First-principles data

| Crystal | Space group | System | Theory | Remark | Magnetic moment [μB per atom] | expt. |
|---|---|---|---|---|---|---|
| IrCo5 | P4/mmm, No. 123 | under biaxial strain of -1.5% in the (001) plane, other dimensions fixed | OFR2 | - | 1.32 | - |
| PtRh5Fe2 | I4/mmm, No. 139 | under biaxial strain of +3% in the (001) plane, other dimensions fixed | r2SCAN | - | 1.07 | - |
| Heusler Co2MnGe | - | (111) in-plane biaxial strain of +2% | rVV10 | - | 1.25 | unstrained Co2MnGe (Fm-3m): saturation moment per atom = 1.25 μB (polycrystal, 4.2 K, magnetisation at 70 kOe) |
| NiPbC2O6 | R-3m, No. 166 | at a pressure of 7.5 GPa | HSE06 | - | 0.20 | - |
| FeN | I4/mmm | - | WC | - | 0.00 | - |
| MnGeTe4 | C2/m | - | optB86b-vdW | - | 0.39 | - |
| Mn2NbZrGe2 | P4mm, No. 99 | constrained to the ZrNbV2Ge2 lattice | PBEsol | - | 0.71 | - |
| PtCo2Fe9 | P4/mmm, No. 123 | - | HSEsol | - | 2.50 | - |
| Ni7Mg | Fm-3m | - | TM | - | 0.41 | - |
| USiS | P4/nmm, No. 129 | - | LDA (VWN) | - | 0.50 | - |
| ordered VS0.5Se1.5 | Pmm2, No. 25 | constrained to the Mo2SSe3 lattice | HISS | - | 0.33 | - |
| Ga2NiCo4Ir | R-3m, No. 166 | - | PBEsol | - | 0.78 | - |
| Ni3Ag3Co2 | Amm2, No. 38 | - | SCAN+rVV10 | - | 0.69 | - |
| Ni2Cu4Al | R3m | -1.6% biaxial strain in the (0001) plane | r2SCAN | - | 0.08 | - |
| inverse Heusler CoFe2Ge | - | (110) in-plane biaxial strain of -1% | WC | - | 1.24 | unstrained CoFe2Ge (F-43m): saturation moment per atom = 1.35 μB (polycrystal, 5 K, SQUID magnetometry at 5 T) |
| HfFe4Pt | F-43m | spins parallel | HSE06 | - | 1.75 | - |
| NiPt4Mn4 | I4/mmm, No. 139 | - | r2SCAN | not the ground state | 1.83 | - |
| Co5Pt4Mn | P4/m, No. 83 | - | v2-sregTM | - | 1.33 | - |
| CrScNa2Se4 | P2/m, No. 10 | FM configuration | B1WC | - | 0.38 | - |
| PbCoIrMn | F-43m, No. 216 | constrained to the MnIrCoGe lattice | optB88-vdW | - | 1.25 | - |
| CuZnS2O8 | C2/m | +0.75% biaxial strain in the (001) plane | HISS | - | 0.08 | - |
| Ni2In-type FeMnGe | - | under uniaxial strain of +2% in the [1-100] direction | r2SCAN | - | 1.77 | - |
| VTiZrHfS8 | P2/m, No. 10 | - | HSE06 | - | 0.08 | - |
| Cu4Ni3Rh | I4/mmm, No. 139 | - | PBEsol | - | 0.18 | - |